Simulation summary

compound  symmetry  case  functional  remark  result  experiment
SiBr4  No. 14  -  r²SCAN+D3(BJ)  -  length of lattice vector a 10.06 angstrom; b lattice parameter 6.682 angstrom; length of lattice vector c 10.16 angstrom; theoretical density 3.458 g/cm³; average nearest-neighbor distance 2.194 angstrom; conventional-cell β 102.2 °  a = 10.132, b = 6.7, c = 10.239 Å (147 K, synchrotron X-ray powder diffraction, on the paper's own axes); SiBr4 (phase not stated): density = 3.292 g/cm³ (194 K, solid)
MgScSe2I  No. 119  under 6 GPa pressure  DFT (LDA)  without LO-TO splitting  highest optical phonon frequency at Γ 358 cm^-1  -
AlBN2  No. 187  under 4 GPa pressure  DFT (LDA)  -  direction-averaged optical dielectric constant 5.261  -
Ta2S5 (tantalum sulfide)  No. 65  -  MACE-MPA-0 (machine-learned potential)  -  volume 24.8 A^3/atom  -
Al2AsSb  No. 115  -  DFT-PBE  -  average electron effective mass 0.13 m_0  -
Mn5O8  C2/m  -  RPBE  doubtful: it includes the strain energy of another functional's geometry  ΔH_f -1.64 eV/atom  -
GeC3O8  No. 5  -  DFT-r2SCAN  -  average electron effective mass 0.87 m_0  -
Au2SbBi  P4/mmm  -  rev-vdW-DF2  -  frequency of the lowest Γ-point optical mode (negative values denote imaginary frequencies) 24.98 cm^-1  -
Nb2S5 (niobium sulfide)  No. 139  under 4 GPa pressure  DFT-PBE  -  volume 31.4 A^3/atom  -
Hf3ZrSe5Te3  No. 6  -3% (001) biaxial strain  DFT-HSE06  -  calculated bandgap energy 0.00 eV  -
B1 BaTe  -  -4.5% axial strain in the [111] direction  DFT-PBEsol  -  frequency of the lowest Γ-point optical mode (negative values denote imaginary frequencies) 93.72 cm^-1; direction-averaged optical dielectric constant 6.461; orientationally averaged refractive index in the long-wavelength limit 2.542  unstrained BaTe (Fm-3m): refractive index = 2.44 (at 589 nm); unstrained BaTe (rock-salt, Fm-3m): electronic permittivity = 5.3
Na2Mn2B2O7  No. 9  -  PBE+U  -  net magnetic moment μ 0.61 μB per atom  -
TiOS  Cmmm  -  MACE-MPA-0 (machine-learned potential)  -  ΔH_f -2.06 eV/atom  -
Co2BeGa intermetallic  No. 225  -  DFT-PBE  doubtful  average DOS within approximately ±0.2 eV of the Fermi level 0.437 states/eV per atom  -
HfZr2N3  I4/mmm  -  DFT-PBE  -  length of lattice vector a 3.236 angstrom; length of lattice vector c 13.73 angstrom; theoretical density 9.305 g/cm³; average nearest-neighbor distance 2.257 angstrom  -
Mn2Fe3Co3 intermetallic  No. 25  -  MEAM (force field)  -  frequency of the lowest Γ-point optical mode (negative values denote imaginary frequencies) 89.56 cm^-1  -
WSnSe4 (tungsten tin selenide)  No. 187  -  DFT (LDA)  -  average DOS within approximately ±0.2 eV of the Fermi level 0.312 states/eV per atom  -
IrAgCuIn intermetallic  No. 47  -  vdW-DF-cx  -  frequency of the lowest Γ-point optical mode (negative values denote imaginary frequencies) 107.8 cm^-1  -
ScAlO3 (scandium aluminum oxide)  No. 161  +0.8% (0001) biaxial strain  PET-OMat-S (machine-learned potential)  -  volume 10.1 A^3/atom  unstrained ScAlO3 (Pnma): volume = 9.30 Å³/atom (293 K, diffraction)
CdS (cadmium sulfide)  No. 186  at the lattice parameters of CdSe  rVV10  -  average electron effective mass 0.07 m_0  unstrained CdS (P63mc): electron mass = 0.2 m_e (at Γ)
PtAuIn2Ge2 (platinum gold indium germanide)  No. 166  +1.6% axial strain in the [11-20] direction  DFT (LDA)  -  calculated bandgap energy 0.00 eV  -
HfTi intermetallic  No. 5  -  DFT-PBEsol  -  length of lattice vector a 9.420 angstrom; b lattice parameter 5.162 angstrom; length of lattice vector c 5.655 angstrom; theoretical density 9.836 g/cm³; average nearest-neighbor distance 2.861 angstrom; conventional-cell β 123.5 °  -
ScInN2  P4/mmm  -  DFT-PBE  doubtful  m_h* (harmonic average over directions) 0.533 m_0  -
NbZrO4  P4/mmm  +2.4% uniaxial strain along [110]  DFT-PBEsol  -  average Poisson strain -0.568 %  -